Within SevenNet-0 (machine-learned potential), NiSe in Fm-3m, #225 (at p = 3 GPa) is found to have a volume of 15.0 Å³ per atom. Experimentally, NiSe (P63/mmc) at ambient pressure has a volume of 15.55 Å³/atom (diffraction).
Within DFT (PBE), Ga3Nb3N8 in Pm, #6 (remark: doubtful) is found to have a harmonic average of the effective mass of holes over crystal directions of 1.381 mₑ.
Within GFN1-xTB (tight binding), ordered Sn0.3Si0.7 in R3m, #160 (remark: without LO-TO splitting) is found to have a highest-frequency Γ mode without LO–TO splitting of 467 1/cm.
Within DFT (PBEsol), Ag5CuSn2 in Pmm2, #25 (+1.5% strain along [100], no Poisson relaxation) is found to have an electronic DOS in a window of about ±0.2 eV centered on the Fermi energy of 0.266 states/eV per atom, a strain-induced change in total energy of 1.680 meV atom⁻¹ and a uniaxial stress (+ tensile, − compressive) of 2.197 GPa.
GeSe in P63/mmc, #194 was studied in DFT (LDA), where its electronic DOS in a window of about ±0.4 eV centered on the Fermi energy equals 0.166 states/eV per atom.
Within rigid-ion Morse (force field), Ba2ZrTiO6 in P4/mmm, #123 (ε_[110] = -1.5%, uniaxial) is found to have a volume of 13.8 Å³ per atom.
Within PBE+D3(BJ), BaCd4La in F-43m, #216 is found to have an electronic DOS in a window of about ±0.2 eV centered on the Fermi energy of 0.680 states/eV per atom.
MnCoNi2 in Pmmm, #47 was studied in MEAM (force field), where its shear modulus (VRH average) equals 72.25 GPa, its modulus of elasticity (Hill average) equals 191.4 GPa and its maximum zone-centre vibrational frequency of the computational cell equals 291.6 1/cm.
A 2D sheet of SnO was studied in DFT (PBEsol), where its conduction-band effective mass equals 0.59 mₑ.
Within SevenNet-l3i5 (machine-learned potential), HfNbO4 in I41md, #109 (remark: without LO-TO splitting) is found to have a highest-frequency Γ mode without LO–TO splitting of 692 1/cm.
Within DFT (LDA), YAlO3 in R-3c, #167 (ε_[0001] = -3.6%, uniaxial) (remark: without LO-TO splitting) is found to have a highest-frequency Γ mode without LO–TO splitting of 801 1/cm.
Hf2CN in P-3m1 was studied in DFT (PBE) (remark: without LO-TO splitting), where its highest-frequency Γ mode without LO–TO splitting equals 700 1/cm.
TiPdAl2 in Fm-3m, #225 (at p = 4.5 GPa) was studied in DFT (PBEsol) (remark: doubtful), where its maximum atom-resolved spin moment equals 0.675 μ_B.
AgCuIn2 in P4mm was studied in DFT (LDA), where its heat of formation equals 0.07 eV/atom.
Within MACE-MPA-0 (machine-learned potential), CdZnSSe in P3m1 is found to have an elastic stiffness c44 of 17.19 GPa, a Voigt-Reuss-Hill Poisson ratio ν_VRH of 0.330, a longitudinal sound velocity v_l (polycrystalline) of 4.102 km s⁻¹, a transverse wave speed c_T in a polycrystalline solid of 2.065 km s⁻¹ and a Debye temperature (elastic) of 235.7 K.
MgCoO2 in Pmmm (on the lattice of CdCoO2) was studied in MS2, where its computed band gap E_g equals 1.04 eV.